Computed values

Formula, Symmetry, Case, Functional, Remark, Mean atomic volume [Å3/atom], experiment
Si4C3Ge, No. 115, -, DFT (PBEsol), -, 12, -
Sc2In3AlN6, No. 6, -, DFT (PBEsol), -, 11, -
CaCeAl2O6, No. 155, at 2 GPa, DFT (PBEsol), -, 10, -
PbGe4, No. 119, -, DFT (PBE), -, 28, -
Fe7Ir, No. 187, at 4 GPa, PET-OMAD-S (machine-learned potential), -, 10, -
EuAu4Sb12, Im-3, -, PBE+U, -, 29, -
InAlGa2O6, No. 146, +1% uniaxial strain along [1-100], DFT (PBE), -, 11, -
HfZrTi2Si4, No. 6, -0.5% biaxial strain in the (001) plane, PET-OMat-S (machine-learned potential), -, 16, -
rock-salt YSb, -, -, LAK, -, 31, volume 29.28 Å³/atom (diffraction)
Sn2CGe, Pmm2, at 4.5 GPa, DFT (PBEsol), -, 20, -
Pt3RuGe2Si2, No. 6, -, DFT (PBEsol), -, 15, -
PbHfO2S, P4/mmm, at 2.5 GPa, DFT (PBEsol), -, 17, -
Al3Cu5, No. 10, -, DFT (PBE), -, 13, -
TaWMo2P4, Cm, +1% biaxial strain in the (100) plane, SevenNet-0 (machine-learned potential), -, 15, -
HfZr2GeO8, No. 38, -, r2SCAN meta-GGA, -, 11, -
cubic ZnSe, -, +1% biaxial strain in the (001) plane, RPBE+D3, -, 23, unstrained ZnSe (F-43m): volume 22.76 Å³/atom (diffraction)
Ni6GeSi5, Pmm2, -, PET-OMat-S (machine-learned potential), doubtful: it relaxed to a cell whose proportions differ from the given one's by over 8%, 12, -
CaCd2ZnO4, No. 6, -, DFT-LDA, -, 15, -
Zn7S5Se2, No. 160, -, PET-OMat-S+D3(BJ) (machine-learned potential), -, 20, -
HfSiO4, No. 119, -, DFT-LDA, -, 11, HfSiO4 (I41/amd): volume 10.73 Å³/atom (diffraction)
Ga3AlN4, P-43m, +1% uniaxial strain along [111], DFT (PBEsol), -, 11, -
ordered Sn0.25Si0.75O2, No. 5, -, DFT (PBEsol), -, 16, -
K2Mg2SbBi, P4mm, -, DFT (PBE), -, 34, -
LiScFe2O4, No. 123, at 8 GPa, SevenNet-l3i5 (machine-learned potential), -, 11, -